Computed values

DFT (r2SCAN) run on CaSnO3 (R-3), -2% biaxial strain in the (0001) plane finished: lattice strain Δd/d0 of the (0001) planes = 1.826 %
TASK run on Ti2Ba3O7 (Fmm2), under an applied pressure of 7.5 GPa finished: calculated band gap Eg = 2.76 eV
DFT (r2SCAN) run on Zn3CdMgO5 (Imm2) finished: lattice parameter a = 3.281 Å, b = 3.284 Å, unit-cell edge length c = 23.37 Å, density = 5.444 g cm⁻³, mean nearest-neighbor separation = 1.995 Å
hybrid DFT (HSE06) run on HfCo2Si2 (I4/mmm), (100) biaxial strain, ε = +0.75% finished: average volume per atom = 13.1 Å^3/atom
MS1 run on CuAu-type CuInS2 finished: calculated band gap Eg = 0.25 eV; vs experimental value: CuInS2 (chalcopyrite, I-42d): band gap 1.55 eV (single crystal, 4.2 K, photoluminescence)
hybrid DFT (HSE06) run on Zn2CdMgSe4 (R3m), with the lattice vectors of MgCdZn2S4 finished: calculated band gap Eg = 2.42 eV
DFT (r2SCAN) run on Cd3GeN (Pm-3m), with the lattice vectors of Mg3GeN finished: D(E) averaged from about 0.2 eV below to about 0.2 eV above EF = 0.376 states/eV per atom
DFT (PBEsol) run on ZrBaN2 (P4/nmm), under an applied pressure of 16 GPa (remark: doubtful: two programs disagree under PBEsol) finished: direction-averaged optical dielectric constant = 9.176, long-wavelength refractive index n∞ averaged over polarisation directions = 3.029
PET-OMAD-S (machine-learned potential) run on VCsOCl4 (C2) finished: average volume per atom = 27.0 Å^3/atom
optB88-vdW run on B1 indium monoarsenide, uniaxially strained by -4.5% along [110] finished: average volume per atom = 24.0 Å^3/atom; vs experimental value: unstrained InAs (F-43m): volume 27.79 Å³/atom (diffraction)
DFT-LDA run on Ga2Al3P3Sb2 (Imm2) (remark: doubtful) finished: effective mass of electrons = 0.13 mₑ
DFT (r2SCAN) run on Al3Cu4Ti (P4/mmm) finished: D(E) averaged from about 0.2 eV below to about 0.2 eV above EF = 0.308 states/eV per atom